## ZnTa2O6 (space group P42/mnm), Ti on Ta's site
r2SCAN with HSE06 band edges results
number of unpaired electrons in the +1 charge state: 0.00
number of unpaired electrons in the -1 charge state: 0.00
number of unpaired electrons in the -2 charge state: 1

## orthorhombic TaCoP(210) (space group Pnma, no. 62), terminated by P over Ta
r²SCAN results
atom-projected moment m of the Co atoms closest to the surface: 1.00 Bohr magnetons

## wurtzite InAs(21-30), terminated by InAs over InAs, from the bulk band edges
r2SCAN+rVV10 results
electron affinity χ: 4.84 eV
experiment: InAs (F-43m): electron affinity = 4.9 eV

## Mg2NF (space group I41/amd), (101) surface, ending in F over Mg, from the bulk band edges
r²SCAN results
electron affinity χ: 0.89 eV

## HfSe1.875S1.125 (space group P21/m), random alloy
HSE06 results
bandgap calculated with spin–orbit coupling (SOC): 1.35 eV
calculated minimum direct energy gap: 1.61 eV
calculated bowing parameter b of the energy gap: 0.35 eV

## MgZnSe2 (space group Pna21), interstitial H
DD-RSH-CAM results
trap level E_t − E_v (+1/−1): 2.29 eV
trap depth E_c − E_t (+1/−1): 1.62 eV

## monoclinic Ba3NF3 (space group P21/m, no. 11), N self-interstitial
r2SCAN with HSE06 band edges results
trap level E_t − E_v (+2/+1): 0.34 eV
trap depth E_c − E_t (+2/+1): 1.93 eV
trap level E_t − E_v (+1/0): 1.20 eV
trap depth E_c − E_t (+1/0): 1.08 eV
trap level E_t − E_v (0/−1): 1.77 eV
trap depth E_c − E_t (0/−1): 0.50 eV

## bixbyite In2O3 (space group Ia-3), C on O's site next to N on O's site
r²SCAN results
metastable trap level E_t − E_v (+4/+3): 0.56 eV

## InAl7N8 (space group Cm), (021) surface, ending in InAl3N4 over N, from the bulk band edges
r²SCAN results
electron affinity χ: 1.90 eV

## Mn(SeO3)2 (space group P21/c), (010) surface, ending in O over O, Se, O and Mn, from the bulk band edges
r2SCAN+U results
valence band maximum below the vacuum level: 9.36 eV

## Mg2GeO4 (space group Fd-3m), (100) surface, ending in half a plane of Mg2O4 over Ge, from the bulk band edges
HSE06 results
valence band maximum below the vacuum level: 10.02 eV

## orthorhombic Ca3InP3 (space group Pnma, no. 62), antisite P on the In sublattice
r2SCAN with HSE06 band edges results
remark: further charges may be stable
trap level E_t − E_v (+2/0): 0.66 eV
trap depth E_c − E_t (+2/0): 1.02 eV
trap level E_t − E_v (0/−1): 1.13 eV
trap depth E_c − E_t (0/−1): 0.55 eV
trap level E_t − E_v (−1/−2): 1.28 eV
trap depth E_c − E_t (−1/−2): 0.39 eV

## Rh2O3(II)-type Al2O3, Dy-on-Al substitution, in the growth environment that most promotes this defect
r2SCAN with HSE06 band edges results
formation energy with the Fermi level at midgap: 3.01 eV

## triclinic BiZn2VO6 (space group P-1, no. 2), Sn-on-Bi substitution
HSE06 results
remark: further charges may be stable
trap level E_t − E_v (+1/−1): 2.48 eV
trap depth E_c − E_t (+1/−1): 1.57 eV

## monoclinic FePS (space group P21/c, no. 14), missing Fe atom
r2SCAN with HSE06 band edges results
remark: further charges may be stable
zero-phonon line for hole capture in charge state +1: 0.63 eV
lattice relaxation energy for hole capture by the +1 charge state: 0.10 eV
luminescence band maximum for radiative capture of a hole by the defect with charge +1: 0.53 eV
emission bandwidth at 300 K for hole capture by a center of charge +1: 0.17 eV

## Bi2SiO5 (space group Cmc21), (310) surface, ending in O over O, from the bulk band edges
HSE06 results
valence band maximum below the vacuum level: 7.29 eV